SnPtS2Se2 [Imm2]; r2SCAN+D3(BJ); heat of formation -0.50 eV/atom
K2NaN9 [C2/m]; GGA-PBEsol; bulk elastic modulus 20 GPa
skutterudite cobalt triantimonide, neutral Co vacancy, 32-atom cell; r²SCAN; mean radial shift ⟨Δr⟩ of the defect's first neighbours (negative if inward) -0.017 angstrom; largest displacement magnitude among host-lattice atoms 0.058 angstrom
B2 TiOs [Pm-3m], neutral Ti vacancy, 32-atom cell, Os-rich; GGA-PBE; formation energy 3.61 eV
ordered Mg0.2Cd0.2Zn0.6Se [Imm2], neutral Cd-on-Zn antisite (site 2 of 3), 30-atom cell; r²SCAN; mean radial shift ⟨Δr⟩ of the defect's first neighbours (negative if inward) 0.160 angstrom; largest displacement magnitude among host-lattice atoms 0.172 angstrom
Janus SnSSe, substitutional P on the S site, 1 in 9; r2SCAN+D3(BJ); substitution energy 2.19 eV
PtSn4(110) surface [Ccce], 8.3 Å film; PW91; workfunction 4.18 eV; vs observed: PtSn4 (orthorhombic PtSn4, Ccce): work function 4.7 eV (film, (010) face, photoemission secondary electron cut-off)
Cd2SnS3 [P21/m]; LDA (remark: doubtful: it includes the strain energy of another functional's geometry); heat of formation -0.55 eV/atom
ordered Sr0.5Ca0.5Fe2As2 [Cmmm]; LAK; DOS within ~0.4 eV of E_F 0.648 states/eV per atom
MnWSi2 [Amm2], (010) surface, 7.5 Å film; GGA-PBEsol (remark: doubtful); E_surf 2.86 J/m²
Ti3Ag [Pm-3m]; LDA; density of states at the Fermi level 2.162 states/eV per atom; ⟨v_F⟩ 1.579 10⁵ m/s
Bi3SbS6, sheet; AM05 (remark: doubtful); ionization energy 5.30 eV